{"formula": "(11-20)-oriented Fe3Mn surface", "sg": "R-3m", "case": "film thickness 6.0 Å", "xc": "PET-OMat-S (machine-learned potential)", "γ_surf [J/m²]": 2.6}
{"formula": "Sr2HfZrO6", "sg": "I4/m", "case": "(100) surface, 5.7 Å film", "xc": "MACE-MPA-0+D3(BJ) (machine-learned potential)", "γ_surf [J/m²]": 1.3}
{"formula": "BaFe2S3", "sg": "Cmcm", "xc": "DFT-PBEsol", "theoretical band gap [eV]": 0.0, "measured": "band gap 0.16 eV (Arrhenius fit of resistivity)"}
{"formula": "CdMgB4H16", "sg": "Cmm2", "xc": "DFT-PBEsol", "m_e* [m_e]": 0.55}
{"formula": "AlGaNP", "sg": "P3m1", "xc": "SCAN", "remark": "doubtful: it includes the strain energy of another functional's geometry", "formation enthalpy [eV atom⁻¹]": -0.6}
{"formula": "NiPtSi2", "case": "(010)-cut slab, slab thickness of about 12 Å, indexed in the ordered cell, Pt atoms nearest the surface replaced with Pd", "xc": "DFT-r2SCAN", "density of states within about 0.2 eV of the Fermi energy [states/eV per atom]": 0.430}
{"formula": "AgAl6", "sg": "C2/m", "case": "(100) surface, 13.0 Å film", "xc": "DFT-PBEsol", "density of states within about 0.2 eV of the Fermi energy [states/eV per atom]": 0.432}
{"formula": "Pr2O3", "sg": "P-3m1", "case": "(0001) surface, 5.9 Å film", "xc": "SevenNet-0 (machine-learned potential)", "γ_surf [J/m²]": 0.8}
{"formula": "SrMgF4", "sg": "Cmc21", "case": "Na substituting for Mg, 1 in 4", "xc": "DFT-PBE", "ΔE_sub [eV]": 5.9}
{"formula": "InBi2SbTe6", "sg": "Cm", "case": "2D sheet, 2 layers thick", "xc": "r2SCAN+D3(BJ)", "cleavage energy E_cl [J/m²]": 0.3}
{"formula": "CdZnTe2", "sg": "R3m", "case": "neutral Cd-on-Te antisite (next to 3 Cd and 1 Zn), 28-atom cell", "xc": "DFT-HSE06", "theoretical max. energy gap near E_F [eV]": 1.329, "theoretical highest occupied to lowest unoccupied eigenvalue gap [eV]": 0.478}
{"formula": "TiZrO4", "sg": "I41md", "xc": "PET-OMat-S+D3(BJ) (machine-learned potential)", "volume [Å³/atom]": 12}
{"formula": "NiFe2B3", "sg": "Cmcm", "xc": "PET-OMat-S (machine-learned potential)", "bulk elastic modulus [GPa]": 257}
{"formula": "L10 PdNi", "sg": "P4/mmm", "case": "(110) surface, 9.4 Å film", "xc": "r2SCAN+rVV10", "density of states within about 0.2 eV of the Fermi energy [states/eV per atom]": 1.148, "DOS spin polarization near E_F [%]": -77.47, "highest spin magnetic moment among all atomic sites [μB]": 1.071}
{"formula": "PbSi5Ge3C3", "sg": "Cm", "xc": "DFT-PBEsol", "volume [Å³/atom]": 17}
{"formula": "Sb2S3", "sg": "Pnma", "case": "titanium incorporated on the antimony sublattice (3-fold site), 1 out of 16", "xc": "PBE+D3(BJ)", "a-axis length [Å]": 11.09, "lattice parameter b [Å]": 3.843, "lattice constant c [Å]": 10.66, "doped-site bond distance d_avg, averaged over the 3 nearest neighbours [Å]": 2.507, "relative variation of the volume per atom [%]": -2.843}
{"formula": "WSSe", "sg": "P-3m1", "case": "iodine incorporated on the selenium sublattice, 1 out of 8", "xc": "DFT (LDA)", "theoretical max. energy gap near E_F [eV]": 0.282, "theoretical highest occupied to lowest unoccupied eigenvalue gap [eV]": 0.000, "measured": "WSSe (P3m1): optical gap 1.9 eV (film, 1 layer, 0 K, photoluminescence)"}
{"formula": "(10-10)-oriented Hf3As2S3 surface", "sg": "P-62m", "case": "film thickness 18.5 Å", "xc": "DFT-r2SCAN", "remark": "doubtful: it includes the strain energy of another functional's geometry", "γ_surf [J/m²]": 1.5}
{"formula": "W2MoSi6", "sg": "C2/m", "case": "(100) surface, 11.8 Å film", "xc": "rev-vdW-DF2", "remark": "doubtful: it includes the strain energy of another functional's geometry", "γ_surf [J/m²]": 2.7}
{"formula": "Cd3TeSe2", "sg": "Cmc21", "xc": "DFT-r2SCAN", "volume [Å³/atom]": 31}
{"formula": "AlScInLuO6", "sg": "R3", "xc": "DFT-PBEsol", "m_e* [m_e]": 0.42}
{"formula": "SnGeBi4Te8", "sg": "Cm", "case": "sheet, 2 layers", "xc": "PBE+D3(BJ)", "remark": "doubtful", "work function φ [eV]": 5.1}
{"formula": "TaNb2CN2", "sg": "P3m1", "case": "Mo substituting for Nb (next to 6 N), 1 in 8", "xc": "DFT-r2SCAN", "density of states within about 0.4 eV of the Fermi energy [states/eV per atom]": 0.295}
{"formula": "SnZrS4", "sg": "C2/m", "case": "2D sheet, 2 layers thick", "xc": "DFT (LDA)", "remark": "doubtful: the gap is so narrow that the bands may be crossed or inverted", "theoretical band gap [eV]": 0.1}